Computed values

BaS (P63/mmc), starting from the NiAs-type structure by r2SCAN -> ΔE relative to the B1 phase 104.0 meV atom⁻¹
Hg2CdTe3 (Imm2), +1.2% (001) biaxial strain by LDA -> energy relative to the unstrained structure 1.169 meV atom⁻¹, mean biaxial stress (tension positive) 0.469 GPa
AlB5N5P (Cm) by PBE+D3(BJ) -> volume per atom 12 A^3/atom
Hf3LaCaLiO9 (P3m1) by PET-MAD-S 1.6 (machine-learned potential) -> volume per atom 14 A^3/atom
CsGeI2Br (Pmmm), +1.6% (001) biaxial strain by GW (G₀W₀@PBE) -> computed energy gap 2.3 eV
Pb3AgLa5 (P63/mcm), +2.4% biaxial strain parallel to (10-10), zero out-of-plane strain by PBE+D3(BJ) (remark: doubtful) -> density of electronic states g(E) within roughly 0.4 eV on either side of the Fermi level 0.962 states/eV per atom
AuAg2In3 (Amm2), +1% uniaxial strain along [100] by LDA -> volume per atom 19 A^3/atom
Pd2Pt2Co3 (I4/mmm) by PBE -> density of electronic states g(E) within roughly 0.2 eV on either side of the Fermi level 1.175 states/eV per atom, spin polarization near the Fermi level -45.66 %, max. atomic spin moment ms 1.875 Bohr magnetons
In2PSb (R3m) by vdW-DF-cx -> volume per atom 31 A^3/atom
Zn3CdS4 (P3m1) by PBE -> a 3.920 Å, unit cell dimension c 12.96 Å, volumetric mass density 4.206 g/cc, ⟨dNN⟩ 2.378 Å, min. Cd–1NN distance 2.502 Å, maximum first-shell bond length around cadmium 2.550 Å
Co (Fm-3m), +0.5% [111] uniaxial strain by MEAM (force field) -> volume per atom 11 A^3/atom; vs experimental value: unstrained Co (Fm-3m): volume = 11.13 Å³/atom (diffraction)
CdCo3N (Pm-3m), ferromagnetically ordered by PBE -> density of electronic states g(E) within roughly 0.4 eV on either side of the Fermi level 0.951 states/eV per atom, spin polarization near the Fermi level -46.62 %, max. atomic spin moment ms 0.983 Bohr magnetons
HgS (P63mc), starting from P63mc structure 2 by PBE (remark: doubtful: it includes the strain energy of another functional's geometry) -> ΔE relative to P63mc (form 1) 0.36 meV atom⁻¹
SnGeTe2 (R-3m), +1.6% (0001) biaxial strain by LDA -> volume per atom 28 A^3/atom
Ta2N (P-31m) by r2SCAN -> density of electronic states g(E) within roughly 0.2 eV on either side of the Fermi level 0.317 states/eV per atom
W2ZnCdO8 (P2), -3% (010) biaxial strain by PBE -> computed smallest valence-to-conduction band gap at the same k-point 3.016 eV